Calculated properties

Na2CuAs (Cmcm), -2% [001] uniaxial strain by r2SCANh -> theoretical direct gap E_g,dir 1.601 eV, energy relative to the unstrained structure 1.436 meV atom⁻¹, uniaxial stress (+ tensile, − compressive) -1.136 GPa
CsLiZnO2 (P3m1) by PBEsol -> theoretical direct gap E_g,dir 1.985 eV
Cd3HgSTe3 (P3m1), -1% [11-20] uniaxial strain by SOGGA11-X -> theoretical direct gap E_g,dir 2.071 eV, energy relative to the unstrained structure 0.498 meV atom⁻¹, uniaxial stress (+ tensile, − compressive) -0.446 GPa
Li5AuO4 (C2/m) by LDA -> theoretical direct gap E_g,dir 2.138 eV
AgAlS2 (P3m1), -1% isotropic strain within the (10-10) plane by HSE06 -> theoretical direct gap E_g,dir 3.042 eV, energy relative to the unstrained structure 1.963 meV atom⁻¹, half-trace of the in-plane stress tensor (compression negative) -1.719 GPa; vs expt.: unstrained AgAlS2 (I-42d): band gap 3.13 eV (single crystal, room-temperature gap)
Rb2AuCuSe2 (C2/m), +2% [001] uniaxial strain by r2SCAN+D3(BJ)-ATM+SOC -> theoretical direct gap E_g,dir 1.651 eV
CaPbF6 (R-3) by r2SCAN -> theoretical direct gap E_g,dir 4.554 eV
epsilon-InSe (P-6m2), -2% uniaxial strain along [0001] by HSE06+D3 -> theoretical direct gap E_g,dir 1.053 eV; vs expt.: unstrained InSe (P-6m2): band gap 1.31 eV (4 K, near-band-edge photoluminescence peak)
Cd2MgSeTe2 (C2) by r2SCAN -> theoretical direct gap E_g,dir 1.099 eV
AuAlS2 (P2/c) by DD-PBE0 -> theoretical direct gap E_g,dir 2.118 eV
MgHgTe2 (P-4m2), lattice parameters set to CdHgTe2 values by HSE06 -> theoretical direct gap E_g,dir 1.318 eV
K2ThCu2S4 (C2/m) by HISS -> theoretical direct gap E_g,dir 2.386 eV; vs expt.: optical gap 2.17 eV (at an unstated temperature, by optical spectroscopy)
PbGe2Te3 (Cm), +2% biaxial strain parallel to (001), zero out-of-plane strain by HSE06 -> theoretical direct gap E_g,dir 1.291 eV
half-Heusler TiPtGe (F-43m) by WC -> theoretical direct gap E_g,dir 1.754 eV
RbNaH2Cl4 (I422) by HSE06 -> theoretical direct gap E_g,dir 6.155 eV
Sr2SH2 (P-3m1) by r2SCANh -> theoretical direct gap E_g,dir 4.059 eV